Crystal	Symmetry	System	measured	Theory	Remark	Result
Al₂In₂SbAs₃	P4̄m2, no. 115	under uniaxial strain of -1.5% in the [001] direction	-	GGA-PBEsol	-	computed smallest direct gap 0.345 eV
SnGe₃C₈	P3m1, no. 156	-	-	r²SCAN	-	formation energy 0.98 eV/atom
ZrO	P4/nmm	-	ZrO (Fm-3m): volume = 12.33 Å³/atom (diffraction)	GGA-PBEsol	-	volume 12.5 Å³/atom
AuSc₃	Pm3̄n, no. 223	-	-	PET-OMat-S (machine-learned potential)	without LO-TO splitting	highest zone-center phonon frequency 283 cm-1
OsRb₂O₂F₄	C2/m, no. 12	under +0.75% shear between [010] and [100]	-	r²SCAN	-	lowest optical phonon at the zone centre (negative if imaginary) 69.61 cm⁻¹; mean electronic relative permittivity 2.546; long-wavelength refractive index (mean over directions) 1.595
Hg₆S₃Se₂Te	P3m1, no. 156	-	-	Stillinger-Weber (force field)	-	volume 27.3 Å³/atom
SnSeS	P2/m	-	-	AFQMC	-	cohesive energy 3.471 eV/atom
AlAgSeTe	Cc, no. 9	-	-	MACE-MPA-0 (machine-learned potential)	-	bulk modulus 43 GPa
SrMgAu2Zn2	P-3m1	-	-	PET-OMat-S (machine-learned potential)	-	volume 21.5 Å³/atom
Zn₄CuPt	C2/m, no. 12	-	-	GGA-PBEsol	without LO-TO splitting	highest zone-center phonon frequency 221 cm-1
InBiO₂S	P4mm, no. 99	-	-	SevenNet-l3i5 (machine-learned potential)	-	elastic constant C44 9.14 GPa; Poisson's ratio (Hill average) 0.371; longitudinal speed of sound in a polycrystal 3.999 km/s; transverse speed of sound in a polycrystal 1.813 km/s; elastic Debye temperature 229.5 K
BaMgGa3	I-4m2	-	-	HSE	-	volume 23.9 Å³/atom